Calculated properties

Task: estimate the PET-MAD-S 1.6 (machine-learned potential) result for indium monoantimonide.
Answer: volume 35.0 Å³/atom
Experiment gives it a volume of 33.98 Å³/atom (diffraction).